Compound  Space group  System  experiment  Functional  Result
Al3Si10P3  Pmm2  carriers: holes  -  PBEsol, with HSE06's band energies  hole mobility along the highest-mobility axis (full matrix elements) 820 cm²/(V s); hole weighted mobility μ_w (mobility × DOS mass^(3/2)) 320 cm²/(V s); momentum scattering time of holes 91 fs; p-type Seebeck coefficient magnitude predicted by that model for 10¹⁸ carriers/cm³ 380 μV K⁻¹; valence-band DOS mass m*_DOS based on HSE06 band energies 0.83 m_e
InS  Pbca  -  InS (Pnnm): band gap 1.9 eV (single crystal, 300 K, optical measurements)  DFT-HSE06  theoretical VBM–CBM gap 2.65 eV
Ga3S4  Fd-3m  spin-orbit: if heavy  -  linear response in r2SCAN  electron-phonon coupling strength 0.53
Ca3BiTe2 (01-12) surface  P-3m1  -  -  r2SCAN+rVV10  vacuum work function 4.22 eV
Zr2NbBeB5  P3m1  -  -  DFT-r2SCAN  minimum over directions of the r2SCAN phonon-limited resistivity ρ at 300 K 7.97 μΩ·cm; resistivity anisotropy ρ_max/ρ_min (r2SCAN) 1.47; phonon contribution to the resistivity at 77 K (Ziman formula, r2SCAN meta-GGA) 0.45 μΩ·cm; r2SCAN phonon-limited TCR at 300 K 0.512 % per K; Drude mean free time of electrons at 300 K from the r2SCAN functional 46.9 fs; r2SCAN plasma frequency 3.42 eV
Ca2TiNbO6  R-3  -  -  r2SCAN+rVV10  theoretical VBM–CBM gap 0.00 eV
LiPtSe  F-43m  -  -  r2SCAN+rVV10  formation energy -0.49 eV per atom
NaCuO2  Pnma  -  -  r2SCAN+U  theoretical VBM–CBM gap 1.27 eV
AgGaSnSiP4  P-42c  -  -  DFT-r2SCAN  magnetization M 0.00 Bohr magnetons per atom
HfNb4Cu2  I4mm  -  -  DFT-r2SCAN  average volume per atom 16.8 Å^3/atom
Ba2SrO3  Immm  -  -  DFT-r2SCAN  shear modulus 42 GPa; Young's modulus 107 GPa
ZrN  P6_3/mmc  -  ZrN (Fm-3m): volume 11.99 Å³/atom (diffraction)  DFT-PBEsol  average volume per atom 11.8 Å^3/atom